Simulation summary

crystal; space group; system; method; remark; result; measured
Al2NP; R3m; Te-for-P substitution (Te_P), 1 in 7; PET-OMat-S (machine-learned potential); -; substitution energy 1.62 eV; -
Na4Cl3Br; Immm; Se-for-Cl substitution (Se_Cl) (site 1 of 2), under -0.75% of biaxial strain in the (100) plane, 8.33% Se; PBE+D3(BJ); -; "total magnetic moment per cell 1.002 μB; highest spin moment of any atom 0.478 μB"; -
MgZn4CdO6; Cm; -; DFT (PBEsol); -; "mass per unit volume 5.469 g/cm^3; ⟨dNN⟩ 1.987 Å; cell parameter a 5.719 Å; cell parameter along the b axis 9.911 Å; cell length c 5.294 Å; lattice angle β of the conventional cell 90.11 °"; -
Pd3Cu; I4/mmm; -; DFT (PBEsol); -; "density of states N(E) averaged over approximately EF ± 0.2 eV 1.270 states/eV per atom; average Fermi velocity 2.506 10⁵ m/s"; -
Hf2Si3C5; P3m1; neutral Hf vacancy (site 1 of 2), 30-atom cell; r2SCAN meta-GGA; -; "average nearest-neighbor outward relaxation at the defect site -0.059 Å; maximum displacement of a host atom from its unrelaxed position 0.166 Å"; -
TaVTi2O8; Immm; -; DFT (PBE); -; magnetic moment per atom 0.17 Bohr magnetons per atom; -
ZrO2; -; (100)-oriented slab, about 8 Å thick, with Se for the outermost O; DFT (PBEsol); doubtful: the cells may differ in a second way, such as a distortion that only some of them made, so their differences needn't come from the stated change; electron affinity (EA) 4.61 eV; -
(11-20)-oriented MgSnAs2 surface; R3m; 8.7 Å film; DFT (PBE); -; electron affinity (EA) 4.52 eV; -
Sc6Y3GaN10; Amm2; -; vdW-DF-C09; doubtful: it includes the strain energy of another functional's geometry; energy relative to the composition-weighted average of Sc3Ga2N5 and Sc3Y2N5 in their I4/mmm forms 32.06 meV/atom; -
WMoS2Te2; P3m1; Se-for-S substitution (Se_S) (next to 3 W), 1 in 8; HSE06@PBE; -; "theoretical largest spacing between adjacent energy levels near the Fermi level 0.844 eV; theoretical gap between the highest occupied and lowest unoccupied levels 0.844 eV"; -
MoSe2; -; sheet; HSE06 hybrid DFT; -; ionization energy 5.76 eV; -
NbMoSSe3; P3m1; Fe substituting for Mo (next to 6 Se), 1 in 6; rev-vdW-DF2; -; substitution energy 2.11 eV; -
ScInN2; R-3m; neutral N vacancy (V_N) (next to 6 Sc), 32-atom cell, from the pure elements; DFT (PBE); -; ΔEf 3.88 eV; -
Pt3PdSi4; Pm; neutral Si vacancy (site 2 of 4), 32-atom cell; DFT (PBE); -; "average nearest-neighbor outward relaxation at the defect site 0.003 Å; maximum displacement of a host atom from its unrelaxed position 0.106 Å"; -
Y2Sc2AlIn3N8; P2; -; r2SCAN meta-GGA; -; heat of formation -1.07 eV/atom; -
Bi2Te3; R-3m; atomically thin sheet, 2 layers; DFT-LDA; -; ionization energy 5.20 eV; Bi2Te3 (R-3m): ionisation energy = 5.3 eV (photoemission threshold)
Pt2GeSi; P2_1; -; DFT (PBEsol); -; density of states N(E) averaged over approximately EF ± 0.2 eV 0.311 states/eV per atom; -
diaspore (HAlO2); Pnma; (110) surface plane, 4.1 Å film; MACE-MPA-0 (machine-learned potential); -; surface energy per unit area 1.12 J/m2; HAlO2 (boehmite, Cmcm): mean surface energy = 0.5 J/m²
KF; Fm-3m; (110) surface, 15.0 Å film; DFT-LDA; doubtful: it includes the strain energy of another functional's geometry; surface energy per unit area 0.55 J/m2; -
galena (PbS); -; (001) surface plane, 8.9 Å film; LAK; doubtful: it includes the strain energy of another functional's geometry; surface energy per unit area 0.28 J/m2; -
Fe; Fm-3m; (111) surface, 7.9 Å film; DFT-LDA; doubtful; WF 5.27 eV; Fe (Im-3m): work function = 4.81 eV ((111) face)
Fe2TeSe3; Pm; -; DFT (PBEsol); -; heat of formation -0.38 eV/atom; -
Sb2SeTe2; Pm; -; DFT (PBE); -; heat of formation -0.17 eV/atom; -
GeTe; -; Ga substituting for Ge in a sheet, 5.56% Ga; DFT (PBE); -; "theoretical largest spacing between adjacent energy levels near the Fermi level 0.431 eV; theoretical gap between the highest occupied and lowest unoccupied levels 0.000 eV"; -